{"formula": "TiTaC2", "sg": "R-3m, No. 166", "xc": "r2SCAN", "density of states within about 0.2 eV of the Fermi level [states/eV per atom]": 0.277, "mean Fermi velocity [10⁵ m/s]": 7.249}
{"formula": "GeSc2Se2Te2", "sg": "I-4m2", "case": "+1.6% biaxial strain in the (001) plane", "xc": "r2SCAN", "calculated smallest direct gap [eV]": 0.615}
{"formula": "Cu3Au", "sg": "Pm-3m, No. 221", "case": "on the lattice of Ag3Au", "xc": "LDA", "remark": "doubtful", "mean Fermi velocity [10⁵ m/s]": 8.606}
{"formula": "AlN", "experiment": "shear modulus 137 GPa (ceramic, 298 K, hot-pressed), Young's modulus 310 GPa (ceramic, 99.8% purity), C11 410.5 GPa (single crystal, ultrasonic pulse-echo), C12 149 GPa, C13 98.9 GPa (single crystal, 300 K)", "xc": "PW91", "shear modulus (Hill average) [GPa]": 121.1, "Young's modulus (Hill average) [GPa]": 301.4, "elastic constant C11 [GPa]": 377.0, "elastic constant C12 [GPa]": 130.0, "elastic constant C13 [GPa]": 99.85}
{"formula": "In3GaP4", "sg": "Amm2, No. 38", "xc": "PBEsol", "lattice constant a [Å]": 4.078, "lattice constant b [Å]": 8.162, "lattice constant c [Å]": 11.55, "density [g/cm³]": 4.650, "mean distance to the nearest neighbour [Å]": 2.453, "shortest distance from P to its first shell of neighbours [Å]": 2.389}
{"formula": "CuAl", "sg": "Pm-3m", "case": "on the lattice of NiAl", "xc": "PBE", "remark": "without LO-TO splitting", "highest zone-center phonon [cm⁻¹]": 295}
{"formula": "Ti5CN4", "sg": "R-3m", "xc": "RPBE", "density of states within about 0.2 eV of the Fermi level [states/eV per atom]": 0.410}
{"formula": "Be3CdO4", "sg": "Pm", "case": "+3% biaxial strain in the (001) plane", "xc": "PBEsol", "volume [Å³ per atom]": 9.8}
{"formula": "Pb3Sn2S2Se3", "sg": "R3m, No. 160", "case": "+3% biaxial strain in the (001) plane", "xc": "PBE0", "remark": "doubtful: the step to a band edge, which was taken from another method's bands, may not hold here", "calculated band gap [eV]": 0.65}
{"formula": "SnGe", "sg": "Pmna, No. 53", "case": "+1% biaxial strain in the (001) plane", "xc": "r2SCAN", "volume [Å³ per atom]": 29.0}
{"formula": "Zr3Ge3N8", "sg": "R3, No. 146", "xc": "PBE", "volume [Å³ per atom]": 13.8}
{"formula": "anatase TiO2", "sg": "I41/amd", "experiment": "formation enthalpy -939.7 kJ/mol (anatase, 298 K)", "xc": "PBE", "formation energy [eV per atom]": -3.03}